First-principles data

Compound; Space group; System; Theory; Remark; Result; experiment
PtPd3Bi8; R-3; -; r2SCAN+SOC; -; DOS near E_F (about ±0.4 eV) 0.433 states/eV per atom; -
MnCu₂Al Heusler alloy; Fm-3m, No. 225; -; DFT-PBEsol; -; average volume per atom 12.5 A^3/atom; volume 13.17 Å³/atom (diffraction)
double perovskite Ca2FeOsO6; P21/c; (010) surface, 11.0 Å film; DFT-HSE06; doubtful; highest spin magnetic moment among all atomic sites 4.148 μ_B; -
NaBC; P63/mmc; (11-20) surface, 8.4 Å film; DFT (LDA); -; ionization energy 3.37 eV; -
K₃Sb₂; C2/c, No. 15; -; DFT-PBEsol; -; DOS near E_F (about ±0.4 eV) 0.676 states/eV per atom; -
gadolinium disulfide; P2₁/c, No. 14; (001) facet, 11.6 Å thick film; DFT-PBEsol; -; net magnetization 2.33 μB per atom; -
2H-WTe2; P63/mmc; Sn substituting for Te, 1 in 16; r2SCAN+rVV10; -; substitutional energy 2.39 eV; -
BeTlBr₃; C2/m, No. 12; (001) facet, 16.3 Å thick film; HISS+SOC; -; ionization energy 7.63 eV; -